Calculated properties

Sr4OCl6 (space group P63mc) by r2SCAN and r2SCAN+rVV10 -> static k value 7.6
MoHoB4 (space group Pbam) by r2SCAN -> static k value 36.5
Ca8N4Se (space group F-43m) by r2SCAN -> static k value 15.5
α-quartz-type BeF2 by r2SCAN -> static k value 3.4
TaZnO3F (space group P-1) by r2SCAN -> static k value 12.6
vacancy-ordered double perovskite Cs2TeCl6 (space group Fm-3m) by r2SCAN and r2SCAN+rVV10 -> static k value 6.4
Li2TeO3 (space group C2/c) by r2SCAN and r2SCAN+rVV10 -> static k value 5.9
AlPS4 (space group P222) by r2SCAN and r2SCAN+rVV10 -> static k value 4.9
Li2O2 (space group Pnma) by r2SCAN -> static k value 8.5
BiAlB2O6 (space group C2) by r2SCAN -> static k value 6.9
Ru2TiSi (space group Fm-3m) by r2SCAN -> static k value 53.9
PbMn(SO4)2 (space group P43212) by r2SCAN+U and HSE06 -> static k value 13.0
NiMg2O4 (space group Imma) by r2SCAN+U -> static k value 9.8
Co3MnTe4 (space group P-43m) by r2SCAN+U and PBEsol+U -> static k value 12.7
MoSrO3 (space group P-1) by r2SCAN+U and HSE06 -> static k value 24.8
melilite-type MgCa2Si2O7 by r2SCAN -> static k value 10.7 [expt.: static permittivity 11.83 (in the basal plane, two-terminal capacitance at 1 MHz)]